First-principles data

PW91 gives bismuth tellurium chloride (P63mc, hexagonal) a theoretical VBM–CBM gap of 1.2 eV. Measurements on it find a band gap of 0.77 eV (an absorption edge that doping may raise slightly, at 5 K, by infrared transmission, on thin flakes).